Computed values

According to MACE-MPA-0 (machine-learned potential), NaBaZrBiO6 in I-4m2, #119 has a cell volume per atom of 15.1 Å3/atom.
At the PET-MAD-S 1.6 (machine-learned potential) level, enargite (Cu3AsS4) ((001)-plane biaxial strain: -1.5%) shows a cell volume per atom of 17.7 Å3/atom. Measurements on unstrained Cu3AsS4 (Pmn21) find a volume of 18.37 Å³/atom (diffraction).